DFT results

DFT-r2SCAN predicts that PdRhO₂ delafossite has a length of lattice vector a of 3.036 Å, a lattice constant c of 18.09 Å, a volumetric mass density of 8.325 g/cm³ and an avg. NN distance rNN of 2.005 Å. Experiment gives it a = 3.025 Å (single crystal, 295 K, single-crystal X-ray diffraction).